Computed values

Task: estimate the MACE-MPA-0 (machine-learned potential) result for cubic Pd3Rh (space group Pm-3m).
Answer: volume 15 A^3/atom

As measured, unstrained BaHgO2 (P6322) has a volume of 20.59 Å³/atom (diffraction).
Q: What does PET-MAD-S 1.6+D3(BJ) (machine-learned potential) give for BaHgO2 (space group R-3m) (-1.5% biaxial strain in the (0001) plane)?
A: The volume is 23 A^3/atom.

Q: What does PBEsol give for Ti2CIn MAX phase?
A: The volume is 15 A^3/atom.

Measurements on unstrained AuIn2 (Fm-3m) find a volume of 22.91 Å³/atom (diffraction).
Q: What does r2SCAN give for blue gold (AuIn2) (+1% uniaxial deformation along [001])?
A: The volume is 24 A^3/atom.

Task: estimate the PET-OMAD-S (machine-learned potential) result for SrAgTeF (space group P4/nmm).
Answer: volume 22 A^3/atom

Experimentally, unstrained InP (F-43m) has a volume of 25.03 Å³/atom (diffraction).
Q: What does GFN1-xTB (tight binding) give for cubic indium phosphide (space group F-43m) (-1% uniaxial deformation along [111])?
A: The volume is 27 A^3/atom.

Experimentally, unstrained AgInO2 (R-3m) has a volume of 14.63 Å³/atom (diffraction).
Q: What does PET-MAD-S 1.6+D3(BJ) (machine-learned potential) give for delafossite silver indium oxide (space group R-3m) (-1% biaxial strain parallel to (0001))?
A: The volume is 14 A^3/atom.

When unstrained ZnO (P63mc) is measured, the volume is 11.80 Å³/atom (diffraction).
Q: What does RPBE give for ZnO (space group F-43m) (+1.5% biaxial strain in the (111) plane)?
A: The volume is 13 A^3/atom.

In experiments on SiS2 (I-42d), the volume is 21.34 Å³/atom (diffraction).
Task: estimate the PBE result for tetragonal silicon disulfide.
Answer: volume 23 A^3/atom

As measured, ZrGeO4 (I41/a) has a volume of 10.41 Å³/atom (diffraction).
Q: What does rigid-ion Morse (force field) give for tetragonal zirconium germanate (ZrGeO4) (space group I41/a)?
A: The volume is 11 A^3/atom.

Task: estimate the PET-OMAD-S (machine-learned potential) result for tetragonal GaYN2 (space group P-4m2).
Answer: volume 14 A^3/atom

Task: estimate the AM05 result for TaNbN (space group P3m1).
Answer: volume 13 A^3/atom

Q: What does PBE+D3 give for tetragonal Ge2SiC (space group P-4m2)?
A: The volume is 17 A^3/atom.

Q: What does PET-OMat-S (machine-learned potential) give for tetragonal AlB2N3 (space group I-4m2) (-0.5% biaxial strain parallel to (100))?
A: The volume is 7 A^3/atom.

In the lab, TaSi2 (P6222) shows a volume of 14.47 Å³/atom (diffraction).
Q: What does PET-OMAD-S (machine-learned potential) give for C40 TaSi2 (space group P6222)?
A: The volume is 14 A^3/atom.

Experiment gives LaNi2 (Fd-3m) a volume of 16.56 Å³/atom (diffraction).
Task: estimate the PBEsol result for C15 LaNi2 (space group Fd-3m).
Answer: volume 16 A^3/atom

Q: What does PBE give for tetragonal NbCo2Cu (space group P4/mmm)?
A: The volume is 13 A^3/atom.

Experimentally, AuAl2 (Fm-3m) has a volume of 18.00 Å³/atom (diffraction).
Q: What does revPBE give for purple gold (AuAl2)?
A: The volume is 19 A^3/atom.

Q: What does PW91 give for orthorhombic MoAg (space group Pmma)?
A: The volume is 17 A^3/atom.

Experiment gives GeTe (Fm-3m) at ambient pressure a volume of 27.16 Å³/atom (diffraction).
Q: What does r2SCAN give for α-GeTe (space group R3m) (at 2 GPa)?
A: The volume is 26 A^3/atom.

Q: What does LDA give for trigonal GeSi7 (space group P3m1)?
A: The volume is 20 A^3/atom.

Q: What does PBEsol give for trigonal Ga2PAs (space group P3m1)?
A: The volume is 21 A^3/atom.

In the lab, unstrained ZnS (F-43m) shows a volume of 19.78 Å³/atom (diffraction).
Task: estimate the Stillinger-Weber (force field) result for sphalerite (zinc sulphide) (-3% uniaxial deformation along [001]).
Answer: volume 20 A^3/atom

In experiments on Mg (P63/mmc) at ambient pressure, the volume is 23.24 Å³/atom (diffraction).
Q: What does PBE give for hcp magnesium (space group P63/mmc) (under an applied pressure of 2 GPa)?
A: The volume is 22 A^3/atom.

Experiment gives PdTe2 (P-3m1) a volume of 23.90 Å³/atom (113 K, diffraction).
Task: estimate the r2SCAN result for PdTe2 (space group P-3m1).
Answer: volume 25 A^3/atom

Experimentally, PbS (Fm-3m) at ambient pressure has a volume of 26.06 Å³/atom (250 K, diffraction).
Q: What does LAK give for B1 lead(II) sulfide (under an applied pressure of 1 GPa)?
A: The volume is 28 A^3/atom.

Q: What does PET-OMAD-S (machine-learned potential) give for half-Heusler TiPtGe (space group F-43m) (at 3 GPa)?
A: The volume is 17 A^3/atom.

Q: What does r2SCAN give for trigonal ZrSiC2 (space group P3m1)?
A: The volume is 13 A^3/atom.

Q: What does LDA give for rhombohedral KYTe2 (space group R-3m)?
A: The volume is 33 A^3/atom.

Q: What does PET-OMAD-S (machine-learned potential) give for beta-nickel hydride?
A: The volume is 6 A^3/atom.

As measured, GaN (P63mc) has a volume of 11.52 Å³/atom (diffraction).
Q: What does PET-OMAD-S (machine-learned potential) give for cubic gallium nitride?
A: The volume is 11 A^3/atom.

In the lab, unstrained AgAlS2 (P3m1) shows a volume of 18.14 Å³/atom (diffraction).
Q: What does PBEsol give for trigonal silver aluminium sulfide (AgAlS2) (space group P3m1) (+0.75% uniaxial deformation along [0001])?
A: The volume is 18 A^3/atom.